CaY2Ru, (110)-oriented slab, roughly 10 angstroms thick, using the ordered phase's crystallographic axes, outermost calcium atoms replaced by magnesium by DFT-r2SCAN => electronic density of states near the Fermi level (within about 0.2 eV) 0.798 states/eV per atom
cubic Ba2ZrMnO6 (space group Fm-3m) by mBJ (remark: not the ground state) => highest spin moment of any atom 2.545 Bohr magnetons
monoclinic AuIn8Bi2(001) surface (space group C2/m), 14.5 Å thick film by DFT-HSE06 => E_vac − EF 4.03 eV
monoclinic In2GaAlSe6(001) surface (space group C2/c), 10.5 Å thick film by DFT-HSE06 => average nearest-neighbour interatomic distance 2.449 Å, vertical distance between the film's topmost and bottommost nuclei 11.12 Å, min. internuclear distance 2.287 Å
trigonal Sr2Ca4La (space group P3m1) by r2SCAN+SOC (remark: doubtful: it includes the strain energy of another functional's geometry) => formation energy 0.06 eV atom⁻¹
monoclinic monocalcium aluminate (CaAl2O4) (space group P2_1/m), H-on-O substitution (site 3 of 4), x_H = 6.25% by DFT-r2SCAN => net spin magnetisation per cell 1 Bohr magnetons, highest spin moment of any atom 0.095 Bohr magnetons
monoclinic La6GeTe3S2 (space group C2/m) by DFT-r2SCAN => min. internuclear distance 2.992 Å
hexagonal VIrGa (space group P-62m) by PET-OMat-S (machine-learned potential) => C44 66.05 GPa, Poisson's ratio (Voigt–Reuss–Hill average) 0.321, polycrystalline longitudinal sound velocity 5.057 km s⁻¹, S-wave velocity of the polycrystalline material 2.597 km s⁻¹, ΘD (elastic) 356.9 K
trigonal Ir7Rh2 (space group P-31m) by DFT-PBEsol => atomic volume 13.9 Å^3/atom
hexagonal TaWCN(11-20) surface (space group P-6m2), 5.8 Å thick film by r2SCAN+SOC => electronic density of states near the Fermi level (within about 0.2 eV) 0.520 states/eV per atom
Ti3MnCo4 (space group Im-3m) by DFT-r2SCAN => electronic density of states near the Fermi level (within about 0.4 eV) 0.559 states/eV per atom, degree of spin polarisation around EF 69.66 %, highest spin moment of any atom 3.486 Bohr magnetons, enthalpy of mixing ΔH_mix from the Pm-3m end members TiCo and MnCo -47.84 meV/atom
ScFeGe (space group I4/mmm), (001) surface, 12.5 Å film by PBEsol+DMFT => maximum PM-phase persistent d-shell moment 0.258 Bohr magnetons, largest instantaneous d-shell magnetic moment 1.718 Bohr magnetons, quasiparticle mass renormalisation 1.415
tetragonal PtZn3(100) surface (space group I4/mmm), 5.6 Å thick film by DFT-r2SCAN => average nearest-neighbour interatomic distance 2.619 Å, vertical distance between the film's topmost and bottommost nuclei 3.898 Å, min. internuclear distance 2.545 Å
monoclinic SnGe5Se12 (space group C2) by DFT-PBEsol => atomic volume 29.4 Å^3/atom
tetragonal PdCu4Zn5(110) surface (space group P4/mmm), 8.3 Å thick film by DFT-r2SCAN (remark: doubtful) => electronic density of states near the Fermi level (within about 0.2 eV) 0.407 states/eV per atom
rhombohedral BiSbSeTe2 (space group R3m), 2D sheet, 3 ML by DFT-HSE06 (remark: doubtful) => electron affinity (EA) 4.97 eV
wolframite-type gallium tantalate by DFT-HSE06 => calculated widest gap in the density of states around EF 5.199 eV, calculated HOMO-LUMO energy gap ΔEHL 5.199 eV; vs expt.: band gap = 4.61 eV (powder, diffuse reflectance)
rhombohedral OsRu8As6 (space group R-3) by DFT (LDA) => electronic density of states near the Fermi level (within about 0.4 eV) 0.724 states/eV per atom
cubic Ra2Sn(111) surface (space group Fm-3m), 19.6 Å thick film by DFT-HSE06 => surface energy σ 0.28 J/m²
rhombohedral Ag2Cu2In(11-20) surface (space group R-3m), 10.1 Å thick film by DFT-PBEsol => surface energy σ 0.70 J/m²
antiperovskite Na3SeH by DFT-PBEsol => a 4.499 Å, theoretical density 2.717 g/cm^3, average nearest-neighbour interatomic distance 2.436 Å, Se–neighbour distance averaged over the 12 closest atoms 3.181 Å; vs expt.: a = 4.559 Å (cubic antiperovskite, 300 K, synchrotron powder XRD)
cubic magnesium orthosilicate (Mg2SiO4) (space group Fd-3m), Mn-on-Mg substitution, 1 out of 16 by DFT-r2SCAN => energy of substitution 2.49 eV
indium(III) arsenide (InAs), Nb-on-In substitution, x_Nb = 12.5% by DFT-r2SCAN => net spin magnetisation per cell 1.969 Bohr magnetons, highest spin moment of any atom 1.300 Bohr magnetons
rhombohedral HgMnO3 (space group R-3) by DFT-PBEsol => highest spin moment of any atom 2.400 Bohr magnetons